Mn3Cl2 [P-3m1] by r2SCAN => formation energy -0.70 eV/atom
cubic Ba2MnCl6 [#225] by r²SCAN+U => formation energy -2.42 eV/atom
tetragonal Sr2HoOsO6 [#87] by r2SCAN => formation energy -2.77 eV/atom
hexagonal CsAlF4 by HSE06 => formation energy -3.50 eV/atom
monoclinic W4IrB4 [#12] by r2SCAN => formation energy -0.33 eV/atom
hexagonal Zr5Ga3 [#193] by r2SCAN => formation energy -0.58 eV/atom
hexagonal Y2(BO3)Cl3 [#189] by r²SCANh => formation energy -2.84 eV/atom
monoclinic NaAgHgCl5 [#9] by r²SCAN+rVV10 => formation energy -1.02 eV/atom
monoclinic MnAs2O7 [#4] by r²SCAN+U => formation energy -1.47 eV/atom
trigonal NaLi2GdBi2 [#164] by r2SCAN => formation energy -0.77 eV/atom
tetragonal CsAgF4 [#140] by r2SCAN => formation energy -1.91 eV/atom
LiV2F7 [C2221] by r²SCAN+rVV10 => formation energy -3.29 eV/atom
cubic Sr3CaO4 [#221] by r2SCAN => formation energy -3.00 eV/atom
tetragonal Y2ZrPt2 [#127] by r2SCAN => formation energy -1.02 eV/atom
hexagonal Ba3NiS5 [#176] by r2SCAN => formation energy -1.67 eV/atom
tetragonal Cs2Te [#136] by PBE => formation energy -0.95 eV/atom; vs experimental value: Cs2Te (Pnma): formation enthalpy -363 kJ/mol (at 298.15 K, by solution calorimetry)
orthorhombic Mg(CO2)(SO4) [#44] by r2SCAN => formation energy -1.80 eV/atom
CsKNiAs2 [Pmma] by r2SCAN => formation energy -0.52 eV/atom
tetragonal BaPdSi2O6 [#139] by r²SCAN+rVV10 => formation energy -2.67 eV/atom
tetragonal VNi2Sb2 [#122] by r²SCAN+rVV10 => formation energy -0.17 eV/atom
tetragonal CrSbO4 [#109] by r²SCAN+U+rVV10 => formation energy -2.01 eV/atom
rhombohedral IrBO3 [#167] by r²SCAN+U => formation energy -1.69 eV/atom
triclinic CsAgHg2I6 [#1] by r²SCAN+rVV10 => formation energy -0.62 eV/atom
monoclinic PbTaO4 [#9] by r²SCAN+rVV10 => formation energy -2.30 eV/atom